Calculated properties

Ba4Cl3FAt4 [I-42m] by SCAN+rVV10 => CBM effective mass 0.48 m0
Cs2AgAuCd2Se4 [C2/m] by SevenNet-0 (machine-learned potential) => Voigt–Reuss–Hill shear modulus 4.85 GPa, VRH Young's modulus 12.85 GPa, highest phonon frequency at q = 0 for the cell used in the calculation 210.4 cm^-1, ΔE_mix vs. Cmme CsAuCdSe2 and Cmme CsAgCdSe2 0.190 meV per atom, Poisson's ratio (Hill) 0.325, aggregate compressional wave velocity VP 1.839 km s⁻¹
CaZrIr2 [P4/mmm] by HSE06 hybrid DFT (remark: doubtful: it includes the strain energy of another functional's geometry) => E_form -0.72 eV per atom
Co2Pt2NiAl [P4mm] by LDA+SOC => net spin moment 0.50 μB/atom
magnesium cadmium zinc selenide (MgCdZnSe3) [Imm2] by r2SCAN meta-GGA => lattice parameter along the a axis 4.167 Å, b-axis length 4.173 Å, cell parameter along the c axis 17.85 Å, calculated density 4.698 g/cm^3, average nearest-neighbor distance ⟨dNN⟩ 2.534 Å, mean interatomic distance between selenium and its 4 nearest neighbouring atoms 2.563 Å
TaWSiC3 [P3m1] by r2SCAN meta-GGA => calculated density 9.586 g/cm^3, average nearest-neighbor distance ⟨dNN⟩ 1.980 Å, lattice parameter along the a axis 3.185 Å, cell parameter along the c axis 8.457 Å, mean distance between the tungsten site and the 4 closest atoms 2.056 Å
Na2YBiTe3Se [Pm], (010) biaxial strain, ε = +2% by r2SCAN meta-GGA => cell volume per atom 31.9 Å3/atom
lead niobium gallium antimonide (PbNb2GaSb2) [P-4m2] by rev-vdW-DF2 (remark: without LO-TO splitting) => maximum zone-center phonon frequency (no LO-TO splitting) 205 cm^-1
Mo-Pt-Cu compound Mo2PtCu [Pmm2] by HSE06 hybrid DFT => DOS within ~0.2 eV of EF 0.429 states/eV per atom, Fermi-surface average of vF 4.709 10⁵ m/s
Au-Cu-Sn compound Au2CuSn [R3m], -1.5% (10-10) biaxial strain, out-of-plane dimension fixed by SG4 => DOS within ~0.2 eV of EF 0.343 states/eV per atom, Fermi-surface average of vF 9.727 10⁵ m/s, total energy per atom referenced to zero strain 6.939 meV per atom, mean in-plane stress σ∥ (positive = tensile) -3.782 GPa
Ag-Co-Sn compound AgCo4Sn [F-43m] by HSE06 hybrid DFT (remark: doubtful) => cell volume per atom 14.7 Å3/atom
Ti2Zn [P-62m] by DFT-LDA => cell volume per atom 15.1 Å3/atom
magnesium cadmium telluride (MgCd2Te3) [Cc] by PET-OMat-S (machine-learned potential) => lowest optical-branch frequency at the BZ center (negative for an imaginary mode) 28.22 cm^-1
Mg3HgS3Te [Pmm2] by PBEsol+D3(BJ) => computed band-gap energy 0.71 eV
ordered Mg0.5Zn0.5Se [R3m] by DFT (PBEsol) => cell volume per atom 24.2 Å3/atom
Na2TiCrS4 [P2/m] by r2SCAN meta-GGA => lowest optical-branch frequency at the BZ center (negative for an imaginary mode) 124.4 cm^-1
Ti-Pt-Pd compound TiPt6Pd [P4/mmm], (001) biaxial strain, ε = -1% by LDA (VWN)+SOC => DOS within ~0.2 eV of EF 0.957 states/eV per atom
Y-Zr compound Y3Zr [Pm-3m] by rSCAN => DOS within ~0.2 eV of EF 1.422 states/eV per atom, Fermi-surface average of vF 2.651 10⁵ m/s
magnesium cadmium hafnium oxide (Mg3Cd3HfO8) [C2/m] by HLE16 => computed band-gap energy 2.62 eV
PdTl2F6 [Fm-3m] by r2SCAN meta-GGA (remark: doubtful: two programs disagree under PBEsol) => computed band-gap energy 1.95 eV
BaGeF6 [R-3m] by HSE06 hybrid DFT => computed band-gap energy 8.51 eV
Fe-Rh-Al-Ga compound Fe2Rh6Al3Ga [I4mm] by DFT (PBEsol) => DOS within ~0.4 eV of EF 0.533 states/eV per atom, electron spin polarization in an energy window around EF -52.23 %, Voigt–Reuss–Hill shear modulus 96.42 GPa, VRH Young's modulus 251.9 GPa, highest phonon frequency at q = 0 for the cell used in the calculation 367.0 cm^-1, largest local spin magnetic moment μ_spin 3.191 μB
sodium potassium zirconium selenide (NaK3ZrSe4) [P-43m] by DFT (PBEsol) (remark: without LO-TO splitting) => maximum zone-center phonon frequency (no LO-TO splitting) 265 cm^-1
Si2Ge3C [Imm2] by DFT-LDA => Vickers hardness predicted by an empirical model 11.72 GPa, aggregate compressional wave velocity VP 6.758 km s⁻¹, transverse wave speed cT in a polycrystalline solid 4.103 km s⁻¹, Debye temperature from elastic constants 523.2 K
ScTlSSe [P-6m2] by r2SCAN meta-GGA => calculated density 6.078 g/cm^3, average nearest-neighbor distance ⟨dNN⟩ 2.798 Å, lattice parameter along the a axis 3.864 Å, cell parameter along the c axis 15.23 Å, mean distance between the scandium site and the 6 closest atoms 2.666 Å
Al3P2As [P3m1], (0001) biaxial strain, ε = +0.75% by DFT (PBEsol) => cell volume per atom 21.5 Å3/atom
Mg-Ti-Zn compound Mg2TiZn6 [P6/mmm] by r2SCAN+D3(BJ)-ATM => cell volume per atom 15.5 Å3/atom
Hf-Zr-Al compound HfZrAl [P6_3/mmc] by PET-OMat-S (machine-learned potential) => incompressibility 100 GPa
ordered Sc0.5In0.5N [Pmmm] by PET-OMAD-S (machine-learned potential) => Voigt–Reuss–Hill shear modulus 110.2 GPa, VRH Young's modulus 275.2 GPa, Poisson's ratio (Hill) 0.249, aggregate compressional wave velocity VP 7.081 km s⁻¹, transverse wave speed cT in a polycrystalline solid 4.094 km s⁻¹, Debye temperature from elastic constants 593.3 K
lithium copper scandium selenide (LiCuSc2Se4) [I-42m], +3.6% shear deformation between [100] and [001] by r2SCAN meta-GGA => total energy per atom referenced to zero strain 1.529 meV per atom, shear stress component 0.540 GPa
Ta-Au compound TaAu [P4/nmm] by MS-B86bl => E_form -0.14 eV per atom
zircon-type ScVO4 [I41/amd], at 4 GPa by DFT (PBEsol) => computed band-gap energy 2.64 eV; vs measured: ScVO4 (I41/amd) at ambient pressure: optical gap 3.49 eV (77 K, lowest band of the luminescence excitation spectrum)